Calculated properties

Fe-Co-Ni compound Fe3CoNi in #99 by DFT-HSE06 → N(E) within ~0.2 eV of EF 0.466 states/eV per atom, spin polarization around the Fermi energy -57.74 %, highest spin magnetic moment among all atomic sites 3.134 Bohr magnetons
(100) MoGeSi surface in #129, 3.4 Å film by DFT (LDA) → N(E) within ~0.2 eV of EF 0.315 states/eV per atom
Hf-Zr-Co-Ni compound HfZrCoNi in #38 by DFT-r2SCAN → N(E) within ~0.2 eV of EF 0.790 states/eV per atom, Fermi velocity averaged over the Fermi surface 2.961 10⁵ m/s
(001) rubidium surface in #139, 5.3 Å film by MS1 (remark: doubtful) → N(E) within ~0.2 eV of EF 1.230 states/eV per atom
barium silver silicide (Ba2AgSi) in #160, (11-20) face, 4.6 Å film by DFT-r2SCAN (remark: doubtful) → N(E) within ~0.2 eV of EF 0.666 states/eV per atom
Ba-Sr-Al compound BaSrAl2 in #63, (110) face, 13.1 Å film by DFT (LDA) → N(E) within ~0.2 eV of EF 0.937 states/eV per atom
Ti-Ta compound TiTa in #123, (110) face, 8.2 Å film by DFT-HSE06 → N(E) within ~0.2 eV of EF 0.740 states/eV per atom
ZrHf3C2N2 in #12 by DFT-HSE06 → N(E) within ~0.2 eV of EF 0.196 states/eV per atom
(11-20) hafnium disilicide surface in #180, 10.6 Å film by DFT-r2SCAN → N(E) within ~0.2 eV of EF 0.470 states/eV per atom
Nb-V-Au compound Nb2VAu in #123, (110) face, 4.6 Å film by DFT-PBEsol → N(E) within ~0.2 eV of EF 0.934 states/eV per atom
Heusler ZrNi2Ga in Fm-3m, (110) surface, 4.3 Å film by LDA (VWN) → N(E) within ~0.2 eV of EF 0.995 states/eV per atom
La-Ir-Ag compound La2IrAg in #166, (11-20) face, 4.2 Å film by r²SCAN+SOC → N(E) within ~0.2 eV of EF 0.668 states/eV per atom
Ti-Mo compound Ti3Mo in #74, (110) face, 9.0 Å film by DFT-r2SCAN → N(E) within ~0.2 eV of EF 1.369 states/eV per atom
Fe-Pd-Cu compound FePd3Cu in #63, (001) face, 7.7 Å film by DFT-PBEsol → N(E) within ~0.2 eV of EF 0.774 states/eV per atom, spin polarization around the Fermi energy -58.25 %, highest spin magnetic moment among all atomic sites 3.332 Bohr magnetons
Sc-Pt-Ga-Al compound Sc3PtGa2Al3 in #189, (10-10) face, 17.3 Å film by DFT-PBEsol → N(E) within ~0.2 eV of EF 0.495 states/eV per atom
tantalum vanadium carbide (Ta3V2C5), (100)-cut slab, about 9 Å thick ({211} on the underlying cubic axes), with Nb for the outermost Ta by DFT-HSE06 → N(E) within ~0.2 eV of EF 0.226 states/eV per atom
(010) Cu2GeSeTe2 surface in #44, 12.3 Å film by SCAN+rVV10 (remark: doubtful) → N(E) within ~0.2 eV of EF 0.272 states/eV per atom
Co-Pt compound CoPt, (001)-cut slab, about 7 Å thick, with Ni for the outermost Pt by DFT-r2SCAN → N(E) within ~0.2 eV of EF 1.460 states/eV per atom, spin polarization around the Fermi energy -82.12 %, highest spin magnetic moment among all atomic sites 1.955 Bohr magnetons
Ti2PtNi2, (100) film, about 10 Å thick (on the ordered crystal's own axes), with Pd for the outermost Ni by DFT-HSE06 → N(E) within ~0.2 eV of EF 0.387 states/eV per atom
V-W-Mo compound V3W3Mo2 in #71, (100) face, 4.6 Å film by r²SCAN+rVV10+SOC → N(E) within ~0.2 eV of EF 0.994 states/eV per atom
Heusler SnRu2Mn by DFT-PBEsol (remark: not the ground state) → N(E) within ~0.2 eV of EF 0.748 states/eV per atom, Fermi velocity averaged over the Fermi surface 2.753 10⁵ m/s, spin polarization around the Fermi energy 90.36 %, highest spin magnetic moment among all atomic sites 3.119 Bohr magnetons [measured: ordered moment 3.4 μB (for Mn, 15 K, neutron powder diffraction)]
aluminum, (10-11)-cut slab, about 11 Å thick, with In for the outermost Al by WC → N(E) within ~0.2 eV of EF 0.501 states/eV per atom
U-Co-In compound U2Co2In in #127, (100) face, 7.3 Å film by DFT (LDA) → N(E) within ~0.2 eV of EF 2.245 states/eV per atom, spin polarization around the Fermi energy 38.96 %, highest spin magnetic moment among all atomic sites 1.718 Bohr magnetons
Y-Ni-Au compound Y5NiAu4 in #123, (110) face, 9.9 Å film by HISS → N(E) within ~0.2 eV of EF 0.677 states/eV per atom
Ca3AuIn3Ge2 in P-62m, (10-10) surface, 19.0 Å film by vdW-DF2 → N(E) within ~0.2 eV of EF 0.340 states/eV per atom
Mg-Pd-In compound Mg3Pd2In in #123 by DFT (LDA) → N(E) within ~0.2 eV of EF 0.336 states/eV per atom
Co2Sb3 in R-3c, (11-20) surface, 9.6 Å film by HISS → N(E) within ~0.2 eV of EF 0.364 states/eV per atom
Sc-Pt compound Sc3Pt2, (10-10)-cut slab, about 12 Å thick, with Ni for the outermost Pt by DFT-r2SCAN → N(E) within ~0.2 eV of EF 0.800 states/eV per atom
Y-Ag-In compound Y4AgIn in #123, (110) face, 7.5 Å film by DFT (LDA) → N(E) within ~0.2 eV of EF 1.130 states/eV per atom
tantalum chromium sulfide (Ta2CrS6) in #12, 2D form, 2 layers by rVV10 → N(E) within ~0.2 eV of EF 0.319 states/eV per atom, spin polarization around the Fermi energy -53.02 %, highest spin magnetic moment among all atomic sites 2.370 Bohr magnetons
ScAu4 in I4/m, (001) surface, 8.1 Å film by r²SCAN+SOC → N(E) within ~0.2 eV of EF 0.521 states/eV per atom
Y-Zr-Co compound YZrCo2 in #123, (110) face, 6.8 Å film by DFT (LDA) → N(E) within ~0.2 eV of EF 0.945 states/eV per atom